DFT results

tetragonal Ba2Si2TeO8 [P4bm, No. 100]
functional: DFT-r2SCAN
volume: 16.2 Å³ per atom

orthorhombic K2PdPt2Se4 [Fmmm, No. 69]
functional: r2SCAN+rVV10
volume: 25.5 Å³ per atom

trigonal W3O6(BO3)2 [P31m, No. 157]
functional: DFT-r2SCAN
volume: 14.3 Å³ per atom

monoclinic Rb2AgRhI6 [C2/m, No. 12], no spin
functional: r2SCAN+rVV10
volume: 37.1 Å³ per atom

Ca3Si2O7 [P21/c]
functional: DFT-r2SCAN
volume: 13.4 Å³ per atom
measured: volume = 13.35 Å³/atom (diffraction)

Li4SrN2 [I41/amd]
functional: DFT-r2SCAN
volume: 13.9 Å³ per atom

tetragonal Zr11Ga5 [I422, No. 97]
functional: DFT-PBE
volume: 20.6 Å³ per atom

hexagonal Mg6AuGa2 [P-6, No. 174]
functional: DFT-r2SCAN
volume: 19.5 Å³ per atom

hexagonal Sr2AgPI2 [P63/mmc, No. 194]
functional: r2SCAN+rVV10
volume: 33.0 Å³ per atom

(NF4)(HF2) [I-4m2]
functional: r2SCAN+D4
volume: 12.6 Å³ per atom

O1-nickel(IV) oxide [P-3m1, No. 164]
functional: r2SCAN+U
volume: 10.3 Å³ per atom

monoclinic BeP [C2/m, No. 12]
functional: DFT-r2SCAN
volume: 14.9 Å³ per atom

hexagonal Sc5Si3 [P63/mcm, No. 193]
functional: DFT-r2SCAN
volume: 19.6 Å³ per atom

orthorhombic cobalt ditelluride
functional: DFT-r2SCAN
volume: 22.4 Å³ per atom
measured: volume = 21.60 Å³/atom (diffraction)

rhombohedral Bi2InAlSe6 [R3m, No. 160]
functional: r2SCAN+rVV10
volume: 26.1 Å³ per atom

orthorhombic ThTl2 [Imma, No. 74]
functional: DFT-r2SCAN
volume: 28.6 Å³ per atom

orthorhombic Sc3ReC4 [Immm, No. 71]
functional: DFT-PBE
volume: 11.7 Å³ per atom

orthorhombic TlBiMo2O8 [Ima2, No. 46]
functional: DFT-r2SCAN
volume: 16.9 Å³ per atom

ZnIn2SnN4 [Pmn21]
functional: DFT-r2SCAN
volume: 14.5 Å³ per atom

tetragonal CsRb(N3)2 [P4/mbm, No. 127]
functional: DFT-r2SCAN
volume: 20.2 Å³ per atom

rhombohedral KBiZr2O6 [R3, No. 146]
functional: DFT-r2SCAN
volume: 14.4 Å³ per atom

cubic perovskite caesium calcium fluoride
functional: DFT-r2SCAN
volume: 18.4 Å³ per atom

cubic BaCuBi3 [Pm-3m, No. 221]
functional: r2SCAN+rVV10
volume: 31.0 Å³ per atom

cubic Rb2TiBr6 (rubidium hexabromotitanate(IV)) [Fm-3m, No. 225]
functional: r2SCAN+rVV10
volume: 31.2 Å³ per atom

tetragonal Fe2B [I4/mcm]
functional: DFT-r2SCAN
volume: 9.2 Å³ per atom
measured: volume = 9.24 Å³/atom (diffraction)

tetragonal CsNbWO6 [P41, No. 76]
functional: BEEF-vdW
volume: 16.5 Å³ per atom

tetragonal LaPS4 [I41/acd, No. 142]
functional: r2SCAN+rVV10
volume: 24.6 Å³ per atom

hexagonal Co3SnGe2 [P6/mmm, No. 191]
functional: DFT-r2SCAN
volume: 14.3 Å³ per atom

PbLuInS4 [Pnma]
functional: DFT-HSE06
volume: 23.0 Å³ per atom

hexagonal RhSn [P6/mmm, No. 191]
functional: DFT-r2SCAN
volume: 19.4 Å³ per atom
measured: RhSn (P213): volume = 16.92 Å³/atom (diffraction)

rhombohedral Li2WO3(TeO3) [R3, No. 146]
functional: DFT-r2SCAN
volume: 12.2 Å³ per atom
measured: Li2WO3(TeO3) (P21/c): volume = 12.21 Å³/atom (293 K, diffraction)

tetragonal PbCu2HgS4 [I-42m, No. 121]
functional: DFT-HSE06
volume: 22.2 Å³ per atom